PBE+D3 run on orthorhombic Mo₂C finished: average volume per atom = 12.2 Å3/atom
r2SCAN+D4 run on Heusler Co₂MnGe finished: average volume per atom = 11.4 Å3/atom
optB88-vdW run on AuCl₃ in P2₁/c, #14 finished: average volume per atom = 26.3 Å3/atom; vs lab value: volume 26.81 Å³/atom (diffraction)
r2SCANh run on Mn7SiO12 in I41/acd finished: average volume per atom = 10.3 Å3/atom; vs lab value: volume 10.38 Å³/atom (diffraction)